Computed values

SevenNet-l3i5 (machine-learned potential) gives Co2 Ge1 Ni2 Si3 (Pm) a G_H of 41.38 GPa and a Hill-averaged Young's modulus of 114.8 GPa.
Stillinger-Weber (force field) gives Cd5 Hg1 Se8 Zn2 (P3m1) a G_H of 28.49 GPa, a Hill-averaged Young's modulus of 73.18 GPa, an elastic stiffness coefficient c11 of 102.1 GPa, an elastic stiffness coefficient c12 of 39.43 GPa, an elastic stiffness coefficient c13 of 33.02 GPa and an elastic stiffness coefficient c33 of 94.82 GPa.
PET-OMat-S (machine-learned potential) predicts that Ta2W2MoN5 (C2) has a G_H of 172.3 GPa and a Hill-averaged Young's modulus of 444.0 GPa.
MACE-MPA-0 (machine-learned potential) predicts that Pd1 Pt1 Se2 Te2 (Pm) has a G_H of 21.89 GPa and a Hill-averaged Young's modulus of 58.04 GPa.
PBEsol gives full-Heusler AlTaFe2 a G_H of 148.7 GPa, a Hill-averaged Young's modulus of 369.8 GPa, an elastic stiffness coefficient c11 of 441.0 GPa, an elastic stiffness coefficient c12 of 140.0 GPa and an elastic stiffness coefficient c44 of 147.5 GPa.
SevenNet-0 (machine-learned potential) predicts that C1 Hf1 Ta1 (R3m) has a G_H of 58.48 GPa, a Hill-averaged Young's modulus of 160.3 GPa, an elastic stiffness coefficient c11 of 317.9 GPa, an elastic stiffness coefficient c12 of 149.9 GPa, an elastic stiffness coefficient c13 of 154.5 GPa and an elastic stiffness coefficient c33 of 307.8 GPa.
MACE-MPA-0 (machine-learned potential) gives Ba3 Hf1 O9 Sn2 (P4/mmm) a G_H of 86.95 GPa, a Hill-averaged Young's modulus of 216.4 GPa, an elastic stiffness coefficient c11 of 262.3 GPa, an elastic stiffness coefficient c12 of 79.09 GPa, an elastic stiffness coefficient c13 of 80.81 GPa and an elastic stiffness coefficient c33 of 264.4 GPa.
MACE-MPA-0 (machine-learned potential) gives Cd2 Mg3 O8 Zn3 (P3m1) a G_H of 33.53 GPa, a Hill-averaged Young's modulus of 90.89 GPa, an elastic stiffness coefficient c11 of 148.9 GPa, an elastic stiffness coefficient c12 of 81.24 GPa, an elastic stiffness coefficient c13 of 76.19 GPa and an elastic stiffness coefficient c33 of 179.8 GPa.
GFN1-xTB (tight binding) predicts that wurtzite SiGe (P63mc) has a G_H of 38.09 GPa, a Hill-averaged Young's modulus of 97.87 GPa and an energy relative to the Pmm2 phase of 18.53 meV atom⁻¹.
revPBE predicts that wurtzite MgTe (P63mc) has a G_H of 12.29 GPa, a Hill-averaged Young's modulus of 32.70 GPa, an elastic stiffness coefficient c11 of 49.73 GPa, an elastic stiffness coefficient c12 of 25.62 GPa and an elastic stiffness coefficient c13 of 21.18 GPa.
PET-OMAD-S (machine-learned potential) predicts that Cl1 Si2 Y3 (P-3m1) has a G_H of 34.59 GPa, a Hill-averaged Young's modulus of 86.14 GPa, an elastic stiffness coefficient c11 of 95.71 GPa, an elastic stiffness coefficient c12 of 35.77 GPa, an elastic stiffness coefficient c13 of 36.87 GPa and an elastic stiffness coefficient c33 of 96.62 GPa.
PET-OMAD-S+D3(BJ) (machine-learned potential) gives Al1 Ga2 N4 Y1 (Pm) a G_H of 65.71 GPa and a Hill-averaged Young's modulus of 173.8 GPa.
PBE gives NiHfF6 (Fm-3m) a G_H of 36.27 GPa, a Hill-averaged Young's modulus of 95.46 GPa, an elastic stiffness coefficient c11 of 201.3 GPa, an elastic stiffness coefficient c12 of 29.04 GPa, an elastic stiffness coefficient c44 of 18.51 GPa and a highest spin magnetic moment among all atomic sites of 1.741 μ_B.
MACE-MPA-0 (machine-learned potential) gives Al1 Au1 Cs2 I6 (P4/mmm) a G_H of 8.35 GPa, a Hill-averaged Young's modulus of 21.76 GPa, an elastic stiffness coefficient c11 of 38.30 GPa, an elastic stiffness coefficient c12 of 15.34 GPa, an elastic stiffness coefficient c13 of 10.15 GPa and an elastic stiffness coefficient c33 of 24.36 GPa.
PET-MAD-S 1.6 (machine-learned potential) gives InGa3Al2N6 (P3m1) a G_H of 98.91 GPa, a Hill-averaged Young's modulus of 251.3 GPa, an elastic stiffness coefficient c11 of 325.5 GPa, an elastic stiffness coefficient c12 of 120.2 GPa, an elastic stiffness coefficient c13 of 96.09 GPa and an elastic stiffness coefficient c33 of 364.5 GPa.
GFN1-xTB (tight binding) gives Al3 As1 P2 (P3m1) a G_H of 34.53 GPa, a Hill-averaged Young's modulus of 88.83 GPa, an elastic stiffness coefficient c11 of 123.6 GPa, an elastic stiffness coefficient c12 of 46.46 GPa, an elastic stiffness coefficient c13 of 38.05 GPa and an elastic stiffness coefficient c33 of 131.4 GPa.
SevenNet-0 (machine-learned potential) predicts that Al2 C3 Hf5 (R-3m) has a G_H of 61.71 GPa, a Hill-averaged Young's modulus of 162.4 GPa, an elastic stiffness coefficient c11 of 225.6 GPa, an elastic stiffness coefficient c12 of 92.80 GPa, an elastic stiffness coefficient c13 of 113.5 GPa and an elastic stiffness coefficient c33 of 236.6 GPa.
MACE-MPA-0 (machine-learned potential) predicts that Ni1 Ru3 Si8 (Pmmm) (remark: doubtful: it relaxed to a cell whose proportions differ from the given one's by over 8%) has a G_H of 40.81 GPa and a Hill-averaged Young's modulus of 113.3 GPa.
MACE-MPA-0 (machine-learned potential) predicts that Ge1 Ni1 (P63/mmc) has a G_H of 36.82 GPa, a Hill-averaged Young's modulus of 100.9 GPa and an energy relative to the Pm-3m phase of -227.4 meV atom⁻¹.
PBE gives Cr3Si-type Mo3Si a G_H of 129.8 GPa, a Hill-averaged Young's modulus of 331.9 GPa, an elastic stiffness coefficient c11 of 465.4 GPa, an elastic stiffness coefficient c12 of 140.9 GPa, an elastic stiffness coefficient c44 of 111.8 GPa and a Poisson's ratio (Voigt–Reuss–Hill average) of 0.278. As measured, it has a Young's modulus of 294.2 GPa (293 K), a C11 of 505 GPa (single crystal, nanoindentation) and a C44 of 130 GPa (single crystal, nanoindentation).
SevenNet-l3i5 (machine-learned potential) gives Hf2 In2 O7 (C2/m) a G_H of 28.73 GPa, a Hill-averaged Young's modulus of 79.09 GPa, a Poisson's ratio (Voigt–Reuss–Hill average) of 0.376, a longitudinal sound speed in the polycrystalline material of 4.630 km s⁻¹, a polycrystalline shear wave velocity of 2.061 km s⁻¹ and a θ_D^el of 277.1 K.
LDA predicts that NaCl-type KBr has a G_H of 9.85 GPa, a Hill-averaged Young's modulus of 25.59 GPa, an elastic stiffness coefficient c11 of 52.68 GPa, an elastic stiffness coefficient c12 of 5.35 GPa and an elastic stiffness coefficient c44 of 4.97 GPa. In the lab, it shows a shear modulus of 7.94 GPa (rock salt, 293 K, Hill average of single-crystal constants, resonance), a Young's modulus of 26.9 GPa (cubic, single crystal), a C11 of 33.57 GPa (fcc, single crystal, 300 K, isothermal, converted from adiabatic, ultrasonic), a C12 of 5.8 GPa (NaCl type, single crystal, 298 K, adiabatic) and a C44 of 5.1 GPa (cubic, single crystal, 298 K).
LDA gives As2 Ga3 Sb1 (P3m1) a G_H of 37.78 GPa, a Hill-averaged Young's modulus of 95.19 GPa, an elastic stiffness coefficient c11 of 120.0 GPa, an elastic stiffness coefficient c12 of 43.00 GPa, an elastic stiffness coefficient c13 of 33.16 GPa and an elastic stiffness coefficient c33 of 136.0 GPa.
PBE gives KLaSn2O6 (Pmm2) a G_H of 78.80 GPa, a Hill-averaged Young's modulus of 196.3 GPa, a Poisson's ratio (Voigt–Reuss–Hill average) of 0.245, a longitudinal sound speed in the polycrystalline material of 6.173 km s⁻¹ and a polycrystalline shear wave velocity of 3.585 km s⁻¹.
vdW-DF-cx gives SnSi3 (P-4m2) a G_H of 44.22 GPa, a Hill-averaged Young's modulus of 109.8 GPa, an elastic stiffness coefficient c11 of 139.9 GPa, an elastic stiffness coefficient c12 of 25.12 GPa and an elastic stiffness coefficient c13 of 47.97 GPa.
SevenNet-0 (machine-learned potential) gives C2 Cu1 Ga1 Sc1 (P-4m2) a G_H of 38.90 GPa, a Hill-averaged Young's modulus of 107.2 GPa, an elastic stiffness coefficient c11 of 186.9 GPa, an elastic stiffness coefficient c12 of 166.1 GPa, an elastic stiffness coefficient c13 of 93.62 GPa and an elastic stiffness coefficient c33 of 239.6 GPa.
MACE-MPA-0 (machine-learned potential) predicts that Ga6 O1 (R-3m) has a G_H of 21.11 GPa, a Hill-averaged Young's modulus of 54.06 GPa, an elastic stiffness coefficient c11 of 82.50 GPa, an elastic stiffness coefficient c12 of 32.64 GPa, an elastic stiffness coefficient c13 of 22.08 GPa and an elastic stiffness coefficient c33 of 58.93 GPa.
PBEsol predicts that trigonal Te (P3121) (remark: doubtful) has a G_H of 23.40 GPa, a Hill-averaged Young's modulus of 57.88 GPa, an elastic stiffness coefficient c11 of 53.85 GPa, an elastic stiffness coefficient c12 of 13.11 GPa, an elastic stiffness coefficient c13 of 33.99 GPa and an elastic stiffness coefficient c33 of 88.16 GPa. When Te (P3121) is measured, the shear modulus is 16.67 GPa (A8, approximate), the Young's modulus is 41 GPa, the C11 is 34.4 GPa (trigonal, single crystal, 298 K), the C12 is 8.45 GPa (single crystal), the C13 is 25 GPa (trigonal, adiabatic) and the C33 is 71.7 GPa (single crystal).
SevenNet-l3i5 (machine-learned potential) gives C1 N1 Nb1 Ta1 (C2) a G_H of 139.2 GPa, a Hill-averaged Young's modulus of 365.0 GPa, a highest phonon frequency at q = 0 for the cell used in the calculation of 655.1 cm-1, a ΔE relative to the Imm2 configuration of -1.041 meV atom⁻¹, a Poisson's ratio (Voigt–Reuss–Hill average) of 0.311 and a longitudinal sound speed in the polycrystalline material of 6.807 km s⁻¹.
SevenNet-0 (machine-learned potential) predicts that Ni has a G_H of 83.35 GPa, a Hill-averaged Young's modulus of 222.6 GPa, an elastic stiffness coefficient c11 of 292.3 GPa, an elastic stiffness coefficient c12 of 191.7 GPa, an elastic stiffness coefficient c44 of 116.9 GPa and a Poisson's ratio (Voigt–Reuss–Hill average) of 0.335. In the lab, Ni (Fm-3m) shows a shear modulus of 77 GPa, a Young's modulus of 200 GPa (annealed), a C11 of 247 GPa (cubic, single crystal, 298 K), a C12 of 152 GPa (single crystal, 293 K, adiabatic), a C44 of 122 GPa (single crystal, 298 K, zero magnetic field) and a Poisson's ratio of 0.309 (polycrystal, static optical interferometry).
PBEsol gives K2 O6 P1 Ta1 (Fm-3m) a G_H of 155.7 GPa, a Hill-averaged Young's modulus of 378.1 GPa, an elastic stiffness coefficient c11 of 417.4 GPa, an elastic stiffness coefficient c12 of 121.8 GPa and an elastic stiffness coefficient c44 of 161.2 GPa.
PET-OMAD-S (machine-learned potential) predicts that WC-type NbN (P-6m2) has a G_H of 187.7 GPa, a Hill-averaged Young's modulus of 464.8 GPa, an elastic stiffness coefficient c11 of 513.1 GPa, an elastic stiffness coefficient c12 of 174.2 GPa, an elastic stiffness coefficient c13 of 156.0 GPa and an elastic stiffness coefficient c33 of 682.2 GPa. In the lab, NbN (hexagonal epsilon, P63/mmc) shows a Young's modulus of 510 GPa (ceramic, 300 K, ultrasonic measurements). In the lab, NbN (hexagonal epsilon-NbN, P63/mmc) shows a shear modulus of 200.5 GPa (ceramic, 300 K, ultrasonic interferometry).